Within PET-OMAD-S (machine-learned potential), TeSe3 (P4/mmm) (+1.6% uniaxial strain along [001]) is found to have a strain-induced change in total energy of 2.010 meV atom⁻¹ and a uniaxial stress (tension positive) of 1.654 GPa.
TiZr2Pb3O9 (Amm2) was studied in PBEsol, where its unit-cell parameter a equals 4.055 Å, its lattice parameter b equals 5.753 Å, its c equals 17.66 Å, its density equals 8.030 g/cm^3 and its average distance from each atom to its closest neighbor equals 2.056 Å.
Within PET-OMat-S (machine-learned potential), Ni2InLaO6 (R3) (remark: without LO-TO splitting) is found to have a highest Γ-point phonon frequency of 536 cm^-1.
tungsten disilicide (Fm-3m) was studied in LDA, where its mean density of states in a window of roughly ±0.2 eV centred on EF equals 0.708 states/eV per atom and its energy relative to the P6222 phase equals 839.3 meV atom⁻¹.
Experiment gives In0.75Ga0.25P (P63mc) a band gap of 1.6 eV (nanostructure, 10 K, photoluminescence assigned to band-to-band emission). Within WC, GaIn3P4 (P-43m) (on the lattice of In3GaAs4) (remark: doubtful: the gap is so narrow that the bands may be crossed or inverted) is found to have a theoretical smallest direct gap of 0.073 eV.
Within optB88-vdW, ZnSiSe3 (Cm) (at 2 GPa) is found to have a directionally averaged hole effective mass (harmonic mean) of 0.496 m_e.
Mg2CdZnO4 (Pm) (+1.6% biaxial strain in the (001) plane) was studied in AM05, where its average electron effective mass equals 0.24 m_e.
Within rigid-ion Morse (force field), SnSiO4 (Fmmm) is found to have a B0 of 89 GPa.